Compound	Space group	System	Functional	Result	experiment
CaCdGe	P-62m	-	MACE-MPA-0 (machine-learned potential)	formation energy -0.49 eV/atom	-
rhombohedral In₂SeS	R3m	-0.75% uniaxial strain along [0001]	PET-OMat-S+D3(BJ) (machine-learned potential)	volume 27.6 Å³/atom	-
chalcopyrite ZnGeAs₂	I4̄2d	-1.5% biaxial strain in the (110) plane	DFT (r2SCAN)	hole mass (harmonic mean over directions) 0.120 m_e; energy relative to the unstrained cell 4.879 meV/atom; mean in-plane stress, positive in tension -2.371 GPa	unstrained ZnGeAs2 (chalcopyrite, I-42d): hole mass = 0.4 m_e
monoclinic Pb₃ZrTi₂O₉	Pm	+3.6% biaxial strain in the (001) plane, other dimensions held	DFT (PBE)	hole mass (harmonic mean over directions) 0.622 m_e	-
rhombohedral HfCrCN	R3m	-	MACE-MPA-0 (machine-learned potential)	bulk modulus 236 GPa	-
rhombohedral Co₂Ni₂Cu	R3m	+0.75% biaxial strain in the (0001) plane	EAM (force field)	energy relative to the unstrained cell 1.317 meV/atom; mean in-plane stress, positive in tension 2.454 GPa	-
trigonal Li₆CdIn₅	P3m1	-1.6% biaxial strain in the (0001) plane	DFT (PBEsol)	volume 18.4 Å³/atom	-
γ-TiCu	-	+1.5% biaxial strain in the (110) plane	DFT (PBEsol)	volume 14.1 Å³/atom	unstrained TiCu (P4/nmm): volume = 14.22 Å³/atom (diffraction)
Ge-II	-	-	revTPSS	volume 17.7 Å³/atom	Ge (Fd-3m): volume = 22.64 Å³/atom (298 K, diffraction)
monoclinic Mg₂CdZnO₄	Pm	+1.6% biaxial strain in the (001) plane	WC	calculated band gap 1.15 eV	-
orthorhombic Sn₃GePb₂	Imm2	-	DFT (PBE)	formation energy 0.15 eV/atom	-
orthorhombic NbRuO₄	Cmmm	-1% biaxial strain in the (010) plane	DFT (r2SCAN)	lattice constant a 6.443 Å; lattice constant b 6.637 Å; lattice constant c 3.095 Å; density 6.474 g/cm³; mean distance to the nearest neighbour 1.986 Å; shortest distance from O to its first shell of neighbours 1.967 Å	-
TaNbS₂Se₂	-	atomically thin sheet, +2% uniaxial strain along a shortest lattice vector, other dimensions held	DFT (PBEsol)	work function 5.03 eV	-
Rh2NiCu	Cm	+1.5% uniaxial strain along [100], other dimensions held	DFT-LDA	density of states within about 0.2 eV of the Fermi level 1.501 states/eV per atom; mean Fermi velocity 2.051 10⁵ m/s; energy relative to the unstrained cell 3.085 meV/atom; uniaxial stress, positive in tension 5.427 GPa	-
trigonal SrMn₂As₂	P3̄m1	+1.6% biaxial strain in the (0001) plane	DFT (r2SCAN)	magnetic moment 0.00 μB/atom	-
orthorhombic In₄GaSb₅	Imm2	-2.4% uniaxial strain along [001]	DFT (r2SCAN)	longest distance from Ga to its first shell of neighbours 2.714 Å; mean transverse strain 0.852 %	-
CrTaC2	R-3m	no spin	DFT (PBE)	volume 9.9 Å³/atom	-
monoclinic AuCuSn₂	C2/m	-2% uniaxial strain along [001]	DFT (PBEsol)	calculated band gap 0.00 eV	-
monoclinic MnNbSi₂	P2₁	-0.8% uniaxial strain along [010]	DFT (PBEsol)	volume 13.6 Å³/atom	-
monoclinic Zn₂Sn₂GeO₈	C2/m	-	DFT (PBEsol)	electron effective mass 0.21 m_e	-
orthorhombic AgCu₂Al	Imm2	-0.8% uniaxial strain along [001]	PET-MAD-S 1.6 (machine-learned potential)	volume 13.6 Å³/atom	-
hexagonal InBC	P6̄m2	-	DFT (PBE)	volume 12.5 Å³/atom	-
L12 Ag₃Au	Pm3̄m	-	EAM (force field)	volume 16.8 Å³/atom	-
monoclinic Ag₅FeGe₂O₈	C2	-	PBE+U	lattice constant a 7.901 Å; lattice constant b 8.564 Å; lattice constant c 7.202 Å; β of the conventional cell 93.10 °	-